Task: estimate the DFT (PBEsol) result for NiAgCu$_2$ (P4/mmm).
Answer: elastic Debye temperature θ$_D$ 340.3 K

Task: estimate the DFT (PBEsol) result for GaBP$_2$ (R3m).
Answer: K$_0$ 112 GPa

Task: estimate the DFT-LDA result for anatase TiO$_2$ (I4$_1$/amd) (remark: doubtful: it includes the strain energy of another functional's geometry).
Answer: heat of formation -3.43 eV/atom
Experiment gives TiO2 (I41/amd) a formation enthalpy of -223 kcal/mol (anatase).

Task: estimate the Vashishta (force field) result for zinc-blende InP (uniaxial [111] strain of -1.5%).
Answer: E$_{strained}$ − E$_{unstrained}$ 1.671 meV/atom and uniaxial stress (tension positive) -1.394 GPa

Task: estimate the AM05 result for rock-salt ScS (Fm-3m).
Answer: density of states within about 0.2 eV of the Fermi energy 0.503 states/eV per atom, mean Fermi velocity ⟨v$_F$⟩ 7.578 10⁵ m/s, Voigt–Reuss–Hill shear modulus 58.13 GPa, polycrystalline Young's modulus (Hill) 148.0 GPa, second-order elastic constant C$_{11}$ 267.2 GPa and second-order elastic constant C$_{12}$ 29.71 GPa

Task: estimate the r2SCAN meta-GGA result for SrGaGeH (P3m1).
Answer: cell length a 4.214 Å, lattice constant c 4.997 Å and ρ 4.990 g/cm^3

Task: estimate the PET-OMAD-S (machine-learned potential) result for La$_4$P$_3$Te (Pm-3m).
Answer: K$_0$ 79 GPa

Q: What does r2SCAN meta-GGA give for half-Heusler MgCuSn?
A: The density of states within about 0.2 eV of the Fermi energy is 0.330 states/eV per atom and the mean Fermi velocity ⟨v$_F$⟩ is 10.29 10⁵ m/s.

Task: estimate the DFT (PBEsol) result for Zr$_2$VCN$_2$ (P3m1).
Answer: density of states within about 0.2 eV of the Fermi energy 0.401 states/eV per atom, Voigt–Reuss–Hill shear modulus 167.6 GPa, polycrystalline Young's modulus (Hill) 415.5 GPa, second-order elastic constant C$_{11}$ 470.5 GPa, second-order elastic constant C$_{12}$ 132.4 GPa and second-order elastic constant C$_{13}$ 183.9 GPa

Q: What does DFT (PBEsol) give for GaIn2P3 (P3m1)?
A: The heat of formation is -0.24 eV/atom.

Task: estimate the r2SCAN meta-GGA result for TaMo (Cmmm).
Answer: theoretical bandgap energy 0.00 eV

Q: What does SevenNet-0 (machine-learned potential) give for B2 PdCu ((001) biaxial strain, ε = -2.4%) (remark: without LO-TO splitting)?
A: The highest Γ-point phonon frequency is 198 cm^-1.

Task: estimate the DFT (PBEsol) result for Pb3GeO8 (Immm).
Answer: cell volume per atom 13.0 Å3/atom

Task: estimate the DFT-LDA result for BN (P-6m2) ((0001) biaxial strain, ε = -1.5%) (remark: doubtful).
Answer: direction-averaged hole mass m$_h$ (harmonic mean) 0.857 m₀

Task: estimate the DFT-LDA result for C54 TiSi$_2$ (Fddd) (uniaxial [010] strain of +1.5%).
Answer: cell volume per atom 13.7 Å3/atom
Experimentally, unstrained TiSi2 (Fddd) has a volume of 14.14 Å³/atom (diffraction).

Q: What does r2SCAN+rVV10 give for Li$_2$HCl (P4/mmm) (remark: doubtful: it includes the strain energy of another functional's geometry)?
A: The mixing energy relative to LiCl and LiH in the Fm-3m structure is 127.3 meV/atom.

Task: estimate the DFT (PBE) result for C15 Al$_2$La.
Answer: theoretical bandgap energy 0.00 eV
When it is measured, the band gap is 0 eV (a metal, no gap).

Q: What does DFT (PBEsol) give for L12 TaCo$_3$ (Pm-3m)?
A: The cell volume per atom is 11.6 Å3/atom.
As measured, it has a volume of 12.36 Å³/atom (diffraction).

Task: estimate the DFT (PBEsol) result for zinc-blende ZnS (F-43m) (at p = 12 GPa).
Answer: second-order elastic constant C$_{44}$ 45.62 GPa, Poisson's ratio (Voigt–Reuss–Hill average) 0.390, longitudinal sound speed in the polycrystalline material 6.008 km s⁻¹, aggregate shear-wave velocity V$_S$ 2.549 km s⁻¹ and elastic Debye temperature θ$_D$ 333.2 K
Experimentally, ZnS (F-43m) at ambient pressure has a transverse speed of sound of 2.78 km/s (from the shear modulus and density). Experimentally, ZnS (sphalerite, F-43m) at ambient pressure has a Poisson's ratio of 0.29 (CVD material). Experimentally, ZnS (zincblende, F-43m) at ambient pressure has a C44 of 44.8 GPa and a Debye temperature of 315 K. Experimentally, ZnS (β, F-43m) at ambient pressure has a longitudinal speed of sound of 5.51 km/s.

Q: What does DFT (PBEsol) give for rock-salt CaSe (Fm-3m) (+3% uniaxial strain along [001])?
A: The cell volume per atom is 25.7 Å3/atom.

Task: estimate the PET-OMAD-S (machine-learned potential) result for cubic InAs (F-43m).
Answer: Voigt–Reuss–Hill shear modulus 26.29 GPa, polycrystalline Young's modulus (Hill) 67.90 GPa, second-order elastic constant C$_{11}$ 76.65 GPa, second-order elastic constant C$_{12}$ 42.99 GPa, second-order elastic constant C$_{44}$ 35.46 GPa and Poisson's ratio (Voigt–Reuss–Hill average) 0.291
When it is measured, the shear modulus is 28 GPa, the Young's modulus is 74 GPa, the C11 is 86.77 GPa (single crystal, 300 K), the C12 is 45.3 GPa (cubic ZnS structure), the C44 is 39.6 GPa (single crystal, 300 K) and the Poisson's ratio is 0.282 (isotropic average of measured elastic constants).

Task: estimate the PBE+D3(BJ) result for antifluorite Na2Se (Fm-3m).
Answer: cell volume per atom 25.2 Å3/atom
As measured, Na2Se (Fm-3m) has a volume of 26.31 Å³/atom (diffraction).

Task: estimate the PET-OMAD-S (machine-learned potential) result for AlH$_3$ (R-3c) (remark: without LO-TO splitting).
Answer: highest Γ-point phonon frequency 1934 cm^-1

Task: estimate the DFT (PBEsol) result for body-centered cubic Rb (at p = 4.5 GPa).
Answer: density of states within about 0.2 eV of the Fermi energy 0.929 states/eV per atom, mean Fermi velocity ⟨v$_F$⟩ 5.674 10⁵ m/s, isotropically averaged Drude plasma energy 4.148 eV and direction-averaged resistivity scaling figure of merit (ρ$_{0λ}$) 17.16 10⁻¹⁶ Ω m²
In experiments on Rb (Im-3m) at ambient pressure, the plasma energy is 3.65 eV (from optical plasma edge, core polarisation neglected).